Computed values

crystal & space group & case & functional & remark & highest zone-center phonon [cm-1] & observed \\
\hline
ordered Mg$_{0.5}$Cd$_{0.25}$Zn$_{0.25}$O & P4/mmm, tetragonal & (110)-plane biaxial strain: -1% & MACE-MPA-0 (machine-learned potential) & without LO-TO splitting & 560 & - \\
cinnabar HgTe & P3$_1$21, trigonal & - & MACE-MPA-0 (machine-learned potential) & without LO-TO splitting & 166 & HgTe (zinc blende, F-43m): highest zone-centre phonon = 116 cm⁻¹ (film, 1.5 K, resonant Raman scattering) \\
Ga$_6$AgAu & R$\bar{3}$m, rhombohedral & - & PET-OMat-S (machine-learned potential) & without LO-TO splitting & 161 & - \\
AlScYN$_3$ & Imm2, orthorhombic & - & PET-OMat-S (machine-learned potential) & without LO-TO splitting & 595 & - \\
AlGa$_5$P$_5$As & Cm, monoclinic & - & MACE-MPA-0 (machine-learned potential) & without LO-TO splitting & 401 & - \\
BAlSb$_2$ & P3m1, trigonal & - & r2SCAN & without LO-TO splitting & 546 & - \\
Sc$_2$YN$_3$ & P$\bar{3}$m1, trigonal & - & PET-MAD-S 1.6+D3(BJ) (machine-learned potential) & without LO-TO splitting & 645 & - \\
ZrSe$_2$ & - & ultrathin sheet & PBEsol & without LO-TO splitting & 257 & - \\
SrBaNBr & R3m, rhombohedral & - & PBE & without LO-TO splitting & 355 & - \\
ordered In$_{0.5}$Al$_{0.5}$As$_{0.5}$Sb$_{0.5}$ & P3m1, trigonal & (10$\bar{1}$0)-plane biaxial strain: +1.5% & LDA & without LO-TO splitting & 338 & - \\
LiAsSe$_2$ & R$\bar{3}$m, rhombohedral & - & PET-OMat-S (machine-learned potential) & without LO-TO splitting & 264 & - \\
In$_4$Cu & Ccce, orthorhombic & - & PBE & without LO-TO splitting & 161 & - \\
Ca$_2$F$_3$Cl & R3m, rhombohedral & - & SevenNet-0 (machine-learned potential) & without LO-TO splitting & 344 & - \\
Ta3NbWMo3 & Cmm2 & - & PET-OMAD-S (machine-learned potential) & without LO-TO splitting & 223 & - \\
half-Heusler TiPtGe & F-43m & +2.4% uniaxial strain along [001], other dimensions held & PBE & without LO-TO splitting & 226 & - \\
ordered PbS$_{0.5}$Se$_{0.5}$ & R$\bar{3}$m, rhombohedral & uniaxial [1$\bar{1}$00] strain of -1% & PBE & without LO-TO splitting & 183 & - \\
NbTi$_7$N$_8$ & C2/m, monoclinic & - & SevenNet-l3i5 (machine-learned potential) & without LO-TO splitting & 585 & - \\
zinc-blende Si$_{0.5}$Ge$_{0.5}$ & - & (110)-plane biaxial strain: +1.2% & PET-MAD-S 1.6 (machine-learned potential) & without LO-TO splitting & 407 & Si0.5Ge0.5 (diamond-type random alloy, Fd-3m): highest zone-centre phonon = 490 cm⁻¹ (film, 300 K, Raman scattering) \\
SnZnPt$_2$ & F$\bar{4}$3m, cubic & at 4 gigapascals & rev-vdW-DF2 & without LO-TO splitting & 158 & - \\
Zr$_2$YKO$_6$ & P4/mmm, tetragonal & - & MACE-MPA-0 (machine-learned potential) & without LO-TO splitting & 802 & - \\
CoPtSi$_2$ & Pmc2$_1$, orthorhombic & - & PET-OMat-S (machine-learned potential) & without LO-TO splitting & 408 & - \\
TiAl$_2$CaO$_6$ & P4/mmm, tetragonal & - & rigid-ion Morse (force field) & without LO-TO splitting & 866 & - \\
BiSbSe$_3$ & R3m, rhombohedral & - & LDA & without LO-TO splitting & 195 & - \\
wurtzite ZnTe & - & - & PBEsol & without LO-TO splitting & 187 & ZnTe (zinc blende, F-43m): highest zone-centre phonon = 177 cm⁻¹ (single crystal, 300 K, off-resonance Raman) \\
ordered WS$_{1.5}$Se$_{0.5}$ & Pmm2, orthorhombic & ε = +2% along [001], all other strain components zero & PET-OMAD-S+D3(BJ) (machine-learned potential) & without LO-TO splitting & 424 & - \\
ordered Sn$_{0.5}$Ge$_{0.5}$Bi$_2$S$_4$ & C2/m, monoclinic & - & rVV10 & without LO-TO splitting & 251 & - \\
cubic Na$_2$S & - & - & PBE & without LO-TO splitting & 198 & - \\
B2 CdAg & - & - & MACE-MPA-0 (machine-learned potential) & without LO-TO splitting & 121 & - \\
ordered W$_{0.5}$Mo$_{0.5}$STe & P$\bar{6}$m2, hexagonal & - & LDA & without LO-TO splitting & 437 & - \\
B2 AlPd & Pm-3m & - & PBE & without LO-TO splitting & 225 & - \\
KAlTe2 & I4/mcm & +1% biaxial strain in the (001) plane & PBEsol & without LO-TO splitting & 336 & - \\
ordered SrHf$_{0.5}$Ti$_{0.5}$O$_3$ & I4/m, tetragonal & - & SevenNet-l3i5 (machine-learned potential) & without LO-TO splitting & 797 & - \\